AgHg2GaSe4 (I-4)
functional: hybrid DFT (HSE06)
calculated E_g: 0.51 eV

arsenopyrite-type rhodium diphosphide (P21/c)
functional: the study of doping limits (r²SCAN, against HSE06's band edges)
n-type Fermi-level pinning position below the conduction band edge: -0.88 eV
E_F − E_V at the p-type doping limit: -1.17 eV

LiTmTe2 (P-3m1)
functional: r²SCAN+rVV10
cell volume per atom: 27.7 Å³ per atom

GdIr3B2 (P6/mmm)
functional: DFT (r2SCAN)
ΔH_f: -0.74 eV per atom

CrNi4 (I4/m)
functional: DFT (r2SCAN)
G-modulus: 101 GPa
Young's modulus E: 260 GPa

orthorhombic platinum silicide (Pnma), (011) surface plane
functional: RPBE
E_ad of H using RPBE: -0.61 eV
E_ad of O using RPBE: -0.25 eV
ΔE_H* − ΔE_O* (RPBE): -0.36 eV

AgCd2GaSe4 (Cm)
functional: r²SCAN+rVV10
ΔH_f: -0.57 eV per atom

Na6CoF8 (Fm-3m)
functional: hybrid DFT (HSE06)
calculated minimum direct band gap: 5.17 eV
volumetric mass density: 2.92 g/cm^3
ΔE vs. competing phases: -1 meV/atom

Sr2Zn2Al (Immm), (013) surface
functional: DFT (r2SCAN)
surface energy per unit area: 0.61 J/m²

AgSn2Sb3 (Immm)
functional: DFT (r2SCAN)
cell volume per atom: 27.0 Å³ per atom

Cs2Ag2ZrTe4 (C222), gap: HSE06, wavelength: 589, thickness: 500
functional: r²SCAN with independent particles and HSE06's gap, at 589 nm
sub-direct-gap refractive index n(589 nm): 2.86
double refraction at 589 nm (if that is longer than the direct-gap wavelength): 0.052

BaCu2GeTe4 (Ama2), (110) surface plane
functional: r²SCAN+rVV10
ionization potential (IP): 4.89 eV

Gd2Zn (I4/mmm), (001) surface plane
functional: DFT (r2SCAN)
surface energy per unit area: 0.94 J/m²

Ga7Nb8BO32 (Cm)
functional: r²SCANh
calculated E_g (with SOC): 4.52 eV
volumetric mass density: 5.02 g/cm^3
ΔE vs. competing phases: 51 meV/atom

Hf2Ni3Si (P63/mmc), (10-10) surface, no spin
functional: DFT (r2SCAN)
surface energy per unit area: 2.32 J/m²

Ba3Pt4Bi4 (Immm), (015) surface plane
functional: DFT (r2SCAN)
workfunction: 3.77 eV

IrV3O9 (C2/c)
functional: r²SCAN+U
volumetric mass density: 4.07 g/cm^3
ΔE vs. competing phases: 17 meV/atom

Zr3N (R-3c), (11-26) surface plane
functional: DFT (r2SCAN)
surface energy per unit area: 2.02 J/m²

rocksalt lead(II) selenide (Fm-3m)
functional: DFT (r2SCAN)
cell volume per atom: 29.5 Å³ per atom
experiment: volume = 28.67 Å³/atom (298 K, diffraction)

SrGaGe (P63/mmc), (10-14) surface plane
functional: r²SCAN+rVV10
surface energy per unit area: 0.72 J/m²

double perovskite Pb2MgTeO6 (Fm-3m)
functional: r²SCAN with spin-orbit coupling
VBM spin splitting (r2SCAN): 0.000 meV
r²SCAN linear spin-splitting constant α_VBM: 0.00 eV Å
Rashba contribution to the spin texture at the valence band edge (r2SCAN): 0.00 %
CBM spin splitting (r2SCAN): 0.000 meV
linear-in-k spin-splitting parameter of the conduction band edge from r²SCAN: 0.00 eV Å

CrHf7O16 (P1)
functional: r²SCAN0
calculated E_g: 3.88 eV

wurtz-kesterite copper zinc silicon sulfide
functional: r²SCAN+rVV10
cell volume per atom: 17.7 Å³ per atom
experiment: Cu2ZnSiS4 (Pmn21): volume = 18.26 Å³/atom (296 K, diffraction)

Bi8CuIn3Nb4O28 (P1)
functional: DFT (r2SCAN)
remark: the magnetic order is undecided
largest atomic magnetic moment: 1.05 μ_B
spontaneous magnetization: 0.04 T
min(E_non-FM) − E_FM: 0.0 meV per magnetic atom

Fe6AlGe (P4/mmm)
functional: DFT (r2SCAN)
ΔE vs. competing phases: 32 meV/atom
cohesion energy: 4.53 eV per atom
electronic DOS g(E_F): 0.56 per eV per atom

Bi4As2Te3 (P-3m1)
functional: HSE06+D3
cell volume per atom: 29.0 Å³ per atom

LiCu3 (Cmmm)
functional: DFT (r2SCAN)
magnetization M: 0.00 μB per atom

ordered Mg0.2Hg0.8Se (I-4)
functional: r²SCAN+rVV10
G-modulus: 13 GPa
Young's modulus E: 37 GPa

ordered InAs0.5P0.5 (P-4m2)
functional: r²SCAN+rVV10
volumetric mass density: 5.20 g/cm^3
ΔE vs. competing phases: 5 meV/atom
cohesion energy: 3.33 eV per atom

FeB-type YPt (Pnma)
functional: r²SCAN+rVV10
G-modulus: 37 GPa
Young's modulus E: 101 GPa

AgSbSe2 (R-3m)
functional: DFT (r2SCAN)
ΔH_f: -0.21 eV per atom
experiment: AgSbSe2 (Fm-3m): formation enthalpy = -91 kJ/mol, or -0.236 eV/atom (298 K, EMF)

Cs4ZnO3 (P21/c)
functional: DFT (r2SCAN)
cell volume per atom: 26.5 Å³ per atom